Calculated properties

| Formula | Symmetry | Case | Functional | Remark | Result | experiment |
|---|---|---|---|---|---|---|
| K2CuP | Cmcm, No. 63 | neutral Cu-site vacancy, 32-atom cell, chemical potentials of the pure elements | SevenNet-l3i5 (machine-learned potential) | - | formation energy 1.0 eV | - |
| Nb2Mn3Al | P63/mmc, No. 194 | - | PBEsol | - | total magnetic moment per atom 0.3 Bohr magnetons per atom | - |
| In2AsSb | I-42d, No. 122 | (110) surface, t_film = 13.4 Å | r2SCAN | - | computed bandgap 0.8 eV | InAs0.50Sb0.50 (alloy, zinc blende, F-43m): band gap = 0.11 eV (film, 5 K, magneto-infrared transmission) |
| InAlBP3 | P3m1, No. 156 | (11-20) surface, t_film = 3.7 Å | LDA | doubtful: it includes the strain energy of another functional's geometry | E_surf 0.5 J/m^2 | - |
| HfZr3O8 | P422, No. 89 | - | HSE06 | - | computed bandgap 5.5 eV | - |
| BaTiO3 | Amm2 | neutral Ti-on-Ba antisite, 30-atom cell | PBEsol | doubtful: the moment doesn't fit the electron count, so bands are partly filled on this k-mesh | M_tot per cell 1.123 Bohr magnetons; maximum atom-resolved spin moment 0.342 Bohr magnetons | - |
| PbCo2F6 | P-31m, No. 162 | neutral interstitial Co, 27-atom cell, chemical potentials of the pure elements | N12 | doubtful: it includes the strain energy of another functional's geometry | formation energy 2.4 eV | - |
| SrMg2P2 | P-3m1, No. 164 | (11-20) surface, t_film = 8.6 Å | r2SCAN | - | EA 2.4 eV | - |